Computed values

r²SCANh run on orthorhombic Na2O7W2 (space group Cmce, #64) finished: formation energy per atom = -2.31 eV atom⁻¹ [lab value: formation enthalpy = -2401 kJ/mol]
HSE06 hybrid DFT run on orthorhombic Ba2HgS5 (space group Pnma, #62), on the r2SCAN+rVV10 structure finished: calculated E_gap = 2.67 eV
optB86b-vdW run on tetragonal Fe2Ge3 (space group P-4c2, #116) finished: spin magnetic moment of Fe = 0.00 μ_B
RPBE run on B20 FeGe (space group P213, #198) finished: P-wave velocity = 5.45 km s⁻¹, shear wave velocity = 3.05 km s⁻¹, Θ_D = 429 K [lab value: Debye temperature = 390 K (cubic B20, single crystal, calorimetric, low-temperature specific heat)]
HSE06+D3 run on tetragonal B2CLuNi2 (space group I4/mmm, #139) finished: modulus of elasticity in shear (isotropic) = 81.4 GPa, aggregate Young's modulus = 217 GPa, Poisson's ratio of a randomly oriented polycrystal = 0.331, single-crystal elastic constant C11 = 307 GPa, single-crystal elastic constant C12 = 176 GPa, single-crystal elastic constant C13 = 164 GPa [lab value: C11 = 293.9 GPa (77 K, ultrasonic phase method), C12 = 163.4 GPa (77 K, ultrasonic phase method)]
r2SCAN meta-GGA run on antifluorite Rb2S finished: formation energy per atom = -1.21 eV atom⁻¹ [lab value: formation enthalpy = -83.2 kcal/mol (298 K)]
r2SCAN meta-GGA run on inverse spinel CoFe2O4 (space group Imma, #74) finished: formation energy per atom = -1.56 eV atom⁻¹ [lab value: CoFe2O4 (Fd-3m): formation enthalpy = -1087.4 kJ/mol (298 K)]
rVV10 run on monoclinic CoLi3MnNiO6 (space group C2, #5) finished: calculated E_gap = 0.83 eV
PBE+U run on Cs2CrO4 (space group Pnma) finished: formation energy per atom = -2.12 eV atom⁻¹ [lab value: formation enthalpy = -341.57 kcal/mol (298 K)]
PBE+D3 run on matlockite-type SrClF (space group P4/nmm) finished: calculated E_gap = 5.90 eV
GGA-PBEsol run on monoclinic Na2O12Se4Zn3 (space group C2/c, #15) finished: mean atomic volume = 14.2 A^3/atom [lab value: volume = 14.16 Å³/atom (293 K, diffraction)]
vdW-DF2 run on rock-salt LaSb (space group Fm-3m) finished: unit cell dimension a = 6.726 Å [lab value: a = 6.49 Å (powder, X-ray diffraction)]
r²SCAN0 run on SrGeO3 (space group Pm-3m) (remark: of the electrons alone, at long wavelengths) finished: refractive index (RI) = 1.93, linear birefringence = 0.000
optB86b-vdW run on YVO4 (space group I41/amd) finished: calculated direct band gap = 2.90 eV [lab value: band gap = 3.8 eV]
optB88-vdW run on marcasite-type FeSe2 finished: calculated direct band gap = 0.84 eV
r2SCAN meta-GGA run on rocksalt FNa finished: bulk elastic modulus = 56 GPa [lab value: bulk modulus = 48.53 GPa (NaCl structure, 298 K, from single-crystal elastic constants)]
LAK run on trigonal Ge3O11Pb5 (space group P3, #143) finished: unit cell dimension a = 10.424 Å, c lattice constant = 10.889 Å [lab value: a = 10.19, c = 10.624 Å (ferroelectric, trigonal P3)]
rev-vdW-DF2 run on face-centered cubic Au finished: bulk elastic modulus = 153 GPa [lab value: bulk modulus = 180 GPa (fcc)]
revPBE run on hexagonal Ce7Ni3 (space group P63mc, #186) finished: mean atomic volume = 24.4 A^3/atom
optB88-vdW run on Yb2CdS4 (space group Fd-3m) (remark: in its own antiferromagnetic order) finished: total magnetic moment per atom = 0.00 μ_B/atom
HSE06 hybrid DFT run on triclinic Au2K2S4Sn (space group P-1, #2) (remark: it relaxed far from the starting structure) finished: calculated E_gap = 3.12 eV [lab value: band gap = 2.75 eV (triclinic)]
LAK run on K3Cu3Th2S7 (space group Cmcm) finished: calculated direct band gap = 1.74 eV [lab value: optical gap = 2.49 eV (at an unstated temperature, by optical spectroscopy)]
mBJ run on orthorhombic Cl3HgTl (space group Pnma, #62), on the r2SCAN+rVV10 structure finished: calculated E_gap = 3.26 eV [lab value: band gap = 2.74 eV (single crystal, 292 K, optical absorption edge)]
OFR2 run on 1T-PtS2 (space group P-3m1) finished: mean atomic volume = 19.2 A^3/atom [lab value: volume = 18.26 Å³/atom (diffraction)]
HSE06+D3 run on diopside (CaMgO6Si2) finished: calculated E_gap = 7.20 eV
GGA-PBEsol run on PtSe2 (space group P-3m1) finished: formation energy per atom = -0.41 eV atom⁻¹
optB86b-vdW run on orthorhombic Os2Si3 (space group Pbcn, #60) finished: unit cell dimension a = 11.209 Å, b lattice parameter = 9.006 Å, c lattice constant = 5.612 Å [lab value: a = 11.094, b = 8.927, c = 5.551 Å (diffraction, on the paper's own axes)]
DFT-LDA run on rocksalt CoO finished: calculated E_gap = 0.00 eV
revTPSS run on orthorhombic Cl4Cs2Cu (space group Pnma, #62) (remark: in its own antiferromagnetic order) finished: total magnetic moment per atom = 0.00 μ_B/atom [lab value: Cl4Cs2Cu (tetragonal layered, I4/mmm): saturation moment per atom = 0.1557 μB (in the basal plane, 2 K, SQUID magnetization)]
BLYP run on rocksalt BrLi (space group Fm-3m, #225) finished: high-frequency dielectric constant = 3.23 [lab value: electronic permittivity = 3.16 (293 K)]
r²SCAN+D3 run on orthorhombic GaS9SbSm4 (space group Aea2, #41) finished: mean atomic volume = 22.6 A^3/atom [lab value: volume = 22.52 Å³/atom (293 K, diffraction)]
mTASK run on LiSrAl3N4 (space group P-1), on the r2SCAN structure finished: calculated direct band gap = 4.89 eV